## zinc-blende SiGe
PET-OMAD-S (machine-learned potential) results
remark: without LO-TO splitting
highest Γ-point phonon frequency: 403 1/cm
observed: Si0.5Ge0.5 (diamond-type random alloy, Fd-3m): highest zone-centre phonon = 490 cm⁻¹ (film, 300 K, Raman scattering)

## orthorhombic Pb₄C₃Ge (Pmm2, no. 25)
SCAN results
remark: doubtful: it includes the strain energy of another functional's geometry
E_form: 1.11 eV/atom

## cubic GaSb
vdW-DF-C09 results
remark: without LO-TO splitting
highest Γ-point phonon frequency: 227 1/cm
observed: highest zone-centre phonon = 226 cm⁻¹ (by Raman scattering, on a bulk sample)

## B1 ScSe
PBE results
volume: 20.6 Å3/atom
observed: volume = 20.09 Å³/atom (diffraction)

## cubic Ca₃GeP (Pm3̄m, no. 221)
PBE results
average DOS within approximately ±0.2 eV of the Fermi level: 0.918 states/eV per atom
modulus of rigidity (Hill average): 21.86 GPa
Hill Young's modulus E_H: 54.44 GPa
elastic tensor component C11: 83.37 GPa
elastic tensor component C12: 11.73 GPa
elastic tensor component C44: 15.53 GPa

## orthorhombic calcium magnesium fluoride (CaMgF₄) (Cmmm, no. 65), +1.2% strain applied along the [100] axis
PBE results
strain energy E_s: 0.512 meV per atom
uniaxial stress σ (positive in tension): 1.505 GPa

## tetragonal lead tungsten oxide (PbWO₄) (I4₁/amd, no. 141)
r2SCAN results
conduction-band effective mass: 0.90 mₑ

## monoclinic tantalum vanadium oxide (Ta₃VO₁₀) (Pm, no. 6), 9 GPa
LDA results
lattice parameter a: 6.294 Å
unit-cell parameter b: 3.614 Å
c lattice constant: 7.418 Å
D_calc: 7.485 g/cm³
mean nearest-neighbor separation: 1.848 Å
shortest bond length from Ta to its first coordination sphere: 1.824 Å

## Cd8S3Se5 (C2/m)
mBJ results
remark: doubtful
direction-averaged hole mass m_h (harmonic mean): 0.436 mₑ

## orthorhombic Sn₂GeSiO₈ (Cmm2, no. 35), (001) in-plane biaxial strain of +1%
PBE results
direction-averaged hole mass m_h (harmonic mean): 1.587 mₑ
strain energy E_s: 1.677 meV per atom
mean in-plane normal stress in the tension-positive convention: 2.828 GPa

## rhombohedral Zr₃Si₃N₈ (R3, no. 146)
r2SCAN results
conduction-band effective mass: 0.99 mₑ

## SnGe3Se4 (Pm), +3% biaxial strain in the (001) plane
rev-vdW-DF2 results
lattice parameter a: 4.549 Å
unit-cell parameter b: 4.082 Å
c lattice constant: 11.05 Å
D_calc: 5.281 g/cm³
mean nearest-neighbor separation: 2.614 Å
shortest bond length from Sn to its first coordination sphere: 2.788 Å

## tetragonal hafnium zirconium oxide (HfZrO₄) (P4̄m2, no. 115), (001) in-plane biaxial strain of +2.4%
HSE06 results
calculated min. direct gap: 5.535 eV

## monoclinic cobalt nickel silicide (Co₃NiSi₄) (P2₁, no. 4), (100) in-plane biaxial strain of +4.5%
PET-OMat-S (machine-learned potential) results
volume: 11.6 Å3/atom

## rhombohedral indium gallium phosphide (In₂Ga₃P₅) (R3m, no. 160)
PBEsol results
direction-averaged hole mass m_h (harmonic mean): 0.205 mₑ

## CuSnO2 (P4/nmm)
SCAN results
remark: doubtful: it includes the strain energy of another functional's geometry
E_form: -1.00 eV/atom